Calculated properties

| formula | symmetry | system | experiment | theory | remark | result |
|---|---|---|---|---|---|---|
| Hf3V3N | Fd-3m | no spin | - | r2SCAN+rVV10 | - | computed energy gap 0.00 eV |
| chalcopyrite MgSiP$_{2}$ | - | (110) surface plane | - | the study of adsorption in HSE06+D4 (starting from r2SCAN+rVV10's structures) | - | HSE06-D4 adsorption energy of CO -0.62 eV |
| Mn$_{3}$Al$_{4}$ intermetallic | Immm, no. 71 | - | - | r²SCAN | the magnetic order is undecided | max. atomic moment 3.38 μ_B; net magnetization 0.00 T; modulus of the electron spin polarization P(E$_{F}$) 0.00 %; lowest energy among non-FM spin configurations, referenced to FM -95 meV per magnetic atom |
| cubic BaTiO$_{3}$ | Pm-3m, no. 221 | - | Young's modulus 120 GPa (cubic, ceramic, above Tc); BaTiO3 (tetragonal, P4mm): shear modulus 67 GPa (polycrystal, 293 K) | r2SCAN+rVV10 | - | shear elastic modulus 122 GPa; E 301 GPa |
| Ti3Si2 | P4/mbm | (211) surface | - | BEEF-vdW, on RPBE's structures | - | energy of adsorption E$_{ad}$ of hydrogen at the BEEF-vdW level -1.14 eV |
| SrZrSe3 | Pnma | - | - | r2SCAN+rVV10 | - | bulk elastic modulus 53 GPa |
| gallium sulfide (Ga$_{2}$S$_{3}$) | R-3m, no. 166 | - | Ga2S3 (monoclinic, Cc): band gap 3.05 eV (single crystal, 300 K, thermoreflectance) | HSE | - | computed E$_{g}$ (direct) 1.44 eV |
| strontium calcium oxide (SrCa$_{2}$O$_{3}$) | P-3m1, no. 164 | sodium at an interstitial site (Na$_\text{i}$) | - | a hydrogen-like model (on r2SCAN's band mass) | a hydrogen-like estimate | defect donor level below the conduction band edge 0.03 eV; trap depth of the deepest defect level, relative to the nearest band edge 0.03 eV |
| Ag$_{40}$InSb$_{7}$S$_{32}$ | Cm, no. 8 | - | - | r2SCANh | - | volume per atom 21.5 A^3/atom |
| NdAsTe | Pnma, no. 62 | - | - | r2SCANh | 4f moments left out | total magnetic moment per atom 0.00 μ_B/atom |
| ordered InSb$_{0.5}$P$_{0.5}$ | P-4m2, no. 115 | - | - | HSE06+D3 | - | total magnetic moment per atom 0.00 μ_B/atom |
| Sc6CoSb2 | P-62m | - | - | r2SCAN+rVV10 | - | degree of elongation of the equilibrium particle shape 1.13; Wulff shape flatness 1; proportion of the equilibrium particle surface occupied by the dominant facet type 26 %; weighted surface energy of the Wulff shape 1.32 J m⁻²; energy of formation of a 5 nm nanocrystal -0.442 eV atom⁻¹; Wulff shape sphericity Ψ 0.97 |
| La$_{2}$MgGa$_{6}$ intermetallic | P-3m1, no. 164 | - | - | r²SCAN | - | shear elastic modulus 45 GPa; E 111 GPa |
| mercury bromide (Hg$_{5}$Br$_{2}$) | C2/c, no. 15 | (20-1) surface plane | - | r2SCAN+rVV10 | - | χ (semilocal DFT) 4.61 eV; semi-local DFT ionization potential (IP) 5.32 eV |
| Nb3Te | Pm-3n | (100) surface | - | LDA | - | specific surface energy 2.14 J m⁻² |
| Y$_{2}$TeSe$_{2}$ | Immm, no. 71 | (103) surface plane | - | r2SCAN+rVV10 | - | specific surface energy 0.59 J m⁻² |